When sillenite-type Bi₁₂GeO₂₀ is calculated with r2SCAN0 (remark: of the electrons alone, at long wavelengths), the index of refraction is 2.25 and the double refraction is 0.000. In experiments on it, the refractive index is 2.55 (body-centred cubic, at 510 nm, 298 K). We ran PBE+D3 on cubic BaZrO3 in Pm-3m and found that its bulk elastic modulus is 156 GPa. When α-P₄S₃ in Pnma is calculated with r2SCAN+rVV10, the calculated energy band gap is 2.7 eV. We ran revPBE on Pr₂Te₄O₁₁ in C2/c and found that its average volume per atom is 17 Å³ per atom. Experimentally, it has a volume of 14.89 Å³/atom (diffraction). We ran AM05 on BGO (Bi₄Ge₃O₁₂) and found that its orientation-averaged shear modulus G is 42.0 GPa, its isotropic Young's modulus is 98.2 GPa, its ν (polycrystalline) is 0.168, its elastic constant C11 is 108 GPa, its elastic constant C12 is 20.1 GPa and its elastic constant C13 is 20.1 GPa. In experiments on Bi4Ge3O12 (I-43d), the C11 is 115.8 GPa (single crystal, 298 K) and the C12 is 27 GPa (single crystal, 298 K). We ran rVV10 on kamiokite (Fe₂Mo₃O₈) and found that its average volume per atom is 11 Å³ per atom. In experiments on it, the volume is 11.16 Å³/atom (diffraction). We ran rev-vdW-DF2 on SmRh2 in Fd-3m and found that its average volume per atom is 18 Å³ per atom. When it is measured, the volume is 17.61 Å³/atom (diffraction). When intermetallic YAl₂ in Fd3̄m is calculated with rVV10, the bulk elastic modulus is 82 GPa. In the lab, YAl2 (Fd-3m) shows a bulk modulus of 80 GPa. When layered LiVO₂ is calculated with HSE06, the average volume per atom is 9 Å³ per atom. We ran vdW-DF3-opt2 on cerium rhodium arsenide (CeRhAs) in Pnma and found that its μ_spin(Ce) is 0.00 μ_B. When rock-salt EuSe in Fm3̄m is calculated with AM05, the elastic constant C33 is 132 GPa, the elastic constant C44 is 23.6 GPa and the elastic constant C66 is 23.6 GPa. As measured, it has a C44 of 22.8 GPa (cubic, 77 K). We ran BEEF-vdW on half-Heusler NbFeSb and found that its bulk elastic modulus is 161 GPa. We ran BEEF-vdW on BaLa2In2S7 in Pbam and found that its a-axis length is 11.785 Å, its lattice constant b is 12.600 Å and its unit-cell parameter c is 4.108 Å. When 312 MAX phase Ti₃GeC₂ is calculated with PBE, the formation energy from the elements is -0.9 eV atom⁻¹. When Fe3P in I-4 is calculated with BEEF-vdW, the a-axis length is 9.114 Å and the unit-cell parameter c is 4.398 Å. As measured, Fe3P (I-4) has a = 9.108 Å (tetragonal). We ran MACE-MPA-0 (a learned potential that was trained on PBE), at its own relaxed structure and not DFT's on beryllium aluminum oxide (BeAl₆O₁₀) in P2₁/c and found that its formation energy from the elements is -2.9 eV atom⁻¹. As measured, BeAl6O10 (phase not stated) has a formation enthalpy of -5619.1 kJ/mol (298 K). When praseodymium lutetium selenide (PrLuSe₃) in Cmcm is calculated with HSE06+D3, the formation energy from the elements is -2.2 eV atom⁻¹. When erlichmanite (OsS₂) is calculated with r²SCAN, the calculated smallest valence-to-conduction band separation at the same k-point is 0.44 eV. When Na₂SrGeS₄ in R3c is calculated with PBEsol, the a-axis length is 23.479 Å and the unit-cell parameter c is 6.900 Å. Measurements on it find a = 23.543, c = 6.946 Å (296 K, diffraction). We ran r2SCAN+rVV10 on Na₂CdGe₂Se₆ in Cc and found that its cohesive energy (Ec) is 3.24 eV atom⁻¹. We ran rVV10 on wolframite InNbO₄ and found that its bulk elastic modulus is 161 GPa. In experiments on it, the bulk modulus is 179 GPa (wolframite). We ran revPBE on europium osmium antimonide (EuOs₄Sb₁₂) in Im3̄ and found that its formation energy from the elements is -0.1 eV atom⁻¹. We ran PBE+D3 on double perovskite Sr₂YNbO₆ and found that its total (electronic + ionic) dielectric constant is 33. Measurements on it find a static permittivity of 32 (ceramic, microwave frequency). When BaHgSe2 in Pmc21 is calculated with PBE+D3, the a-axis length is 4.362 Å, the lattice constant b is 14.882 Å and the unit-cell parameter c is 7.584 Å. Experimentally, it has a = 4.358, b = 14.881, c = 7.59 Å (153 K, diffraction, on the paper's own axes). When MnP-type CrAs is calculated with LDA, the average volume per atom is 13 Å³ per atom. Experiment gives it a volume of 15.57 Å³/atom (diffraction). We ran vdW-DF3-opt2 on B2 ScPt and found that its formation energy from the elements is -1.3 eV atom⁻¹. In the lab, it shows a formation enthalpy of -209.6 kJ/mol, or -1.086 eV/atom. When cerium sulfide (CeS) in Fm3̄m is calculated with LAK, the formation energy from the elements is -2.4 eV atom⁻¹. Measurements on it find a formation enthalpy of -459.4 kJ/mol (298 K). We ran PBE0 on AlB2-type NbB₂ and found that its average volume per atom is 9 Å³ per atom. We ran PBEsol on lithium yttrium fluoride (LiYF₄) in I4₁/a (remark: without LO-TO splitting) and found that its maximum zone-center phonon frequency (no LO-TO splitting) is 453 cm⁻¹. When LiYF4 (I41/a) is measured, the highest zone-centre phonon is 447 cm⁻¹ (Raman). We ran BLYP on B3 BeS and found that its a-axis length is 4.929 Å. In experiments on it, a = 4.86 Å (sphalerite, powder). We ran PBE0 on crednerite CuMnO₂ and found that its bulk elastic modulus is 122 GPa. Experiment gives it a bulk modulus of 116 GPa (monoclinic distorted delafossite, powder, synchrotron XRD in diamond anvil cell). We ran LDA on zirconium boride (ZrB₁₂) in Fm3̄m and found that its formation energy from the elements is -0.2 eV atom⁻¹.